Calculated properties

Cu8Hg (space group I4/mmm)
functional: MS-B86bl
density of states within about 0.2 eV of the Fermi energy: 0.302 states/eV per atom

W2Ta3CN4 (space group P3m1)
functional: DFT-PBEsol
density of states within about 0.2 eV of the Fermi energy: 0.232 states/eV per atom
Voigt–Reuss–Hill shear modulus: 238.1 GPa
modulus of elasticity (Hill average): 589.8 GPa
stiffness matrix element C11: 677.9 GPa
stiffness matrix element C12: 202.2 GPa
stiffness matrix element C13: 203.3 GPa

Ag, ε_biax = +1.5% in the (111) plane, all other strains zero
functional: DFT (r2SCAN)
density of states within about 0.2 eV of the Fermi energy: 0.263 states/eV per atom
Fermi velocity averaged over the Fermi surface: 14.59 10⁵ m/s
E(ε) − E(0): 5.095 meV per atom
average in-plane stress (tensile positive): 3.146 GPa

VRh3 (space group Pm-3m), +1.6% biaxial strain in the (001) plane, other dimensions held
functional: PBEsol+SOC
remark: doubtful: the average over energy may be far from the value at the Fermi level itself, and can even change the other way
density of states within about 0.2 eV of the Fermi energy: 0.647 states/eV per atom

MgIn2S3 (space group P-3m1)
functional: DFT (LDA)
density of states within about 0.2 eV of the Fermi energy: 0.370 states/eV per atom

Pd5SrGe2 (space group Immm)
functional: DFT-PBEsol
density of states within about 0.2 eV of the Fermi energy: 0.410 states/eV per atom

TiLiSe2 (space group P-3m1), external pressure of 4 GPa
functional: LDA+SOC
density of states within about 0.2 eV of the Fermi energy: 0.537 states/eV per atom

Ga4NAs3 (space group P3m1), on the lattice of Ga4NP3
functional: TASK
density of states within about 0.2 eV of the Fermi energy: 0.034 states/eV per atom

Al4Cu2AgIr (space group P3m1), uniaxial [0001] strain of -1.6%
functional: DFT (r2SCAN)
density of states within about 0.2 eV of the Fermi energy: 0.224 states/eV per atom
E(ε) − E(0): 3.227 meV per atom
applied uniaxial stress (σ > 0 for tension): -4.120 GPa

NbTaSi3C5 (space group P3m1), [1-100] axis strained by +2%, remaining dimensions unchanged
functional: DFT (r2SCAN)
density of states within about 0.2 eV of the Fermi energy: 0.300 states/eV per atom
E(ε) − E(0): 5.927 meV per atom
applied uniaxial stress (σ > 0 for tension): 8.023 GPa

CrCu2Na2Te4 (space group C2/m)
functional: DFT (LDA)
density of states within about 0.2 eV of the Fermi energy: 0.325 states/eV per atom
spin polarization near E_F: 15.95 %
maximum spin magnetic moment on a single atom: 3.282 μB

ZnPb2Te3 (space group Immm)
functional: r²SCAN+rVV10
density of states within about 0.2 eV of the Fermi energy: 0.072 states/eV per atom

hexagonal close-packed La
functional: DFT-PBEsol
remark: doubtful
density of states within about 0.2 eV of the Fermi energy: 1.845 states/eV per atom

TaZrHfS6 (space group Cm)
functional: DFT (r2SCAN)
density of states within about 0.2 eV of the Fermi energy: 0.316 states/eV per atom

Au5Co (space group P4/mmm), ε_biax = +1.5% in the (001) plane, all other strains zero
functional: r²SCAN+rVV10
remark: doubtful: the run may have ended in a false, metastable or unconverged electronic or spin state
density of states within about 0.2 eV of the Fermi energy: 0.686 states/eV per atom
spin polarization near E_F: -62.71 %
maximum spin magnetic moment on a single atom: 2.103 μB
E(ε) − E(0): 35.80 meV per atom
average in-plane stress (tensile positive): 4.929 GPa

Mn4WHf (space group F-43m), uniaxial [111] strain of +4.5%
functional: DFT (LDA)
remark: doubtful: the average over energy may be far from the value at the Fermi level itself, and can even change the other way
density of states within about 0.2 eV of the Fermi energy: 1.615 states/eV per atom

CuPt3Ge6 (space group R-3m), uniaxial [0001] strain of +2%
functional: optB88-vdW
density of states within about 0.2 eV of the Fermi energy: 0.349 states/eV per atom

CdAsI (space group P21/m), biaxial ε_∥ = +1.5%, (001) plane
functional: TASK
density of states within about 0.2 eV of the Fermi energy: 0.185 states/eV per atom

Ta (space group Fd-3m)
functional: hybrid DFT (HSE06)
density of states within about 0.2 eV of the Fermi energy: 0.641 states/eV per atom

Fe3Sn2 (space group R-3m)
functional: DFT-PBEsol
density of states within about 0.2 eV of the Fermi energy: 0.568 states/eV per atom
spin polarization near E_F: 6.25 %
maximum spin magnetic moment on a single atom: 2.055 μB
lab value: ordered moment 2.1 μB (single crystal, for Fe, 5 K, saturation magnetization per Fe)

Zn2Ag5 (space group P-1)
functional: DFT (r2SCAN)
density of states within about 0.2 eV of the Fermi energy: 0.260 states/eV per atom

Pd5Re (space group Cmmm)
functional: optPBE-vdW
density of states within about 0.2 eV of the Fermi energy: 0.993 states/eV per atom

AgYSi (space group P-62m), at the lattice parameters of LuAgSi
functional: DFT (r2SCAN)
density of states within about 0.2 eV of the Fermi energy: 0.132 states/eV per atom

AlNiTi6 (space group Pm-3), biaxial ε_∥ = -1%, (001) plane
functional: DFT (r2SCAN)
density of states within about 0.2 eV of the Fermi energy: 1.250 states/eV per atom
E(ε) − E(0): 2.096 meV per atom
average in-plane stress (tensile positive): -2.186 GPa